Computed values

DFT-r2SCAN run on YVO4 (I41/amd), temperature: 300 finished: c-axis phonon thermal conductivity κ_ph at T = 300 K (Boltzmann transport equation, r²SCAN meta-GGA) = 11.47 W/(m K), κ_lat/α_linear (r2SCAN, 300 K) = 2.61 MW/m [measured: thermal conductivity 9.5 W/(m K) (single crystal, along c, undoped, approximate literature average)]
r²SCAN+U run on CoMnIn2O6 (R3) finished: site magnetic moment (max.) = 2.79 μ_B, magnetic polarization J = 0.63 T, energy gain of the FM state over the most stable alternative spin configuration = 6.1 meV per magnetic atom
DFT-r2SCAN run on Li2Zr3N4 (P63/mmc) finished: formation enthalpy = -1.60 eV atom⁻¹
r²SCANh run on chalcopyrite ZnGeP2 (I-42d) finished: atomic volume = 19.9 Å³ per atom [measured: volume 20.05 Å³/atom (diffraction)]
r²SCAN+rVV10 run on ZrTa2S6 (P-31m) finished: modulus of elasticity in shear = 32 GPa, modulus of elasticity = 77 GPa
DFT-r2SCAN run on TlI2 (P2_1/c) finished: r2SCAN high-frequency relative permittivity = 6.96
DFT-r2SCAN run on AgGeSbSe3 (P21/c) finished: net magnetic moment μ = 0.00 Bohr magnetons per atom
r²SCAN+rVV10 run on (11-20) FrPbAt3 surface (R-3c) finished: surface energy σ = 0.21 J m⁻²